| crystal | symmetry | system | lab value | theory | theoretical band gap [eV] |
|---|---|---|---|---|---|
| Ge1 Nb1 Pt1 | P2_1/m, No. 11 | - | Ge1 Nb1 Pt1 (Pnma): band gap 0 eV (metallic, no gap) | HSE06 hybrid DFT | 0.00 |
| Sb1 V3 | Pm-3n, No. 223 | with the lattice vectors of V3Ge | unstrained Sb1 V3 (A15, Pm-3n): band gap 0 eV (a metal, no gap) | rSCAN | 0.00 |
| Al1 Ge2 Mg1 Y1 | P3m1, No. 156 | - | - | vdW-DF3-opt1 | 0.00 |
| Ru6ZnSi | P4/mmm | on the lattice of Fe6ZnSi | - | HSE06 hybrid DFT | 0.00 |
| Bi1 Hf1 Rh1 | F-43m, No. 216 | - | - | r2SCAN meta-GGA | 0.52 |
| Be1 Cu2 Sn1 Te4 | I-4, No. 82 | -1.6% strain applied along the [100] axis | - | HSE06 hybrid DFT | 0.82 |
| Cd1 S1 Se1 Sn1 | R-3m, No. 166 | - | - | DFT (PBEsol) | 0.00 |
| K1 Li1 Te2 Zn1 | I-4m2, No. 119 | - | - | HSE06 hybrid DFT | 2.36 |
| bcc elemental potassium | - | biaxial ε∥ = +1%, (001) plane | unstrained K (bcc, Im-3m): band gap 0 eV (a metal, no gap) | HISS | 0.00 |
| Li3 Tl1 | Fm-3m, No. 225 | - | - | WC | 0.00 |
| O6 Pt1 Se1 Sr1 | P312, No. 149 | - | - | DFT-LDA | 2.13 |
| ordered Hg0.4Cd0.6 | C2/m, No. 12 | - | - | WC | 0.00 |